crystal & space group & system & functional & remark & electron work function [eV] & experiment \\
\hline
FeBiSbTe4 & #160 & isolated sheet, 2 layers & rev-vdW-DF2 & - & 4.6 & - \\
TiNbO4 & #119 & (100) slab, 7.8 Å film & r²SCAN & - & 3.7 & - \\
LuNi2B2C & I4/mmm & (100) surface, 3.4 Å film & PW91 & - & 4.6 & - \\
W6C5 & #12 & (110) slab, 4.4 Å film & GGA-PBE & - & 4.3 & - \\
WN2 (tungsten dinitride) & #187 & (11-20) slab, 7.2 Å film & DFT-LDA & - & 4.3 & - \\
HfTa & #166 & (11-20) slab, 6.1 Å film & GGA-PBE & - & 2.9 & - \\
Mo3ReS8 & #8 & isolated sheet, 1 layer & r2SCAN+rVV10 & - & 4.5 & - \\
Li2LuIn & Fm-3m & (110) surface, 4.8 Å film & GGA-PBE & doubtful & 3.0 & - \\
ZrGa3 & I4/mmm & (100) surface, 3.9 Å film & r²SCAN & - & 4.0 & - \\
IrO2 (iridium oxide) & #136 & (001) slab, 7.9 Å film & GGA-PBE & - & 4.9 & - \\
Nb (niobium) & #229 & (110) slab, 9.3 Å film & GGA-PBEsol & - & 4.6 & work function 4.63 eV ((110) face) \\
CoCrS2Br2 & - & sheet & GGA-PBE & doubtful & 5.6 & - \\
KFe2As2 & I4/mmm & (101) surface, 7.2 Å film & GGA-PBE & - & 3.9 & - \\
RhCo & R-3m & (11-20) surface, 3.9 Å film & GGA-PBEsol & - & 4.4 & - \\
rutile vanadium dioxide & #136 & (001) slab, 7.0 Å film & DFT-LDA & - & 4.8 & VO2 (P21/c): work function 4.81 eV \\
WC-type molybdenum phosphide & - & (11-20) slab, 9.7 Å film & optB86b-vdW & - & 4.8 & - \\
Th2Al & - & thin film exposing the (101) face, about 11 Å thick & GGA-PBEsol & - & 3.3 & - \\
MnP-type iridium monosilicide & #62 & (001) slab, 6.3 Å film & GGA-PBEsol & - & 5.0 & IrSi (Pnma): work function 5.08 eV (photoemission in UHV) \\
NbSi2 (niobium disilicide) & - & thin film exposing the (0001) face, about 9 Å thick, with Mo for the outermost Nb & GGA-PBE & - & 4.5 & - \\
Co2PdNi2 & #107 & (110) slab, 3.5 Å film & r²SCAN & - & 4.8 & - \\
L12 Ni3Fe & - & (111) slab, 6.1 Å film & vdW-DF-cx & - & 5.0 & - \\
Co2NiSi6 & #164 & (10-10) slab, 9.8 Å film & DFT-LDA & - & 5.0 & - \\
Cu2Al3 & #139 & (101) slab, 10.9 Å film & r²SCAN & - & 4.3 & - \\
NbWO4 & #65 & (100) slab, 10.6 Å film & r²SCAN & - & 4.6 & - \\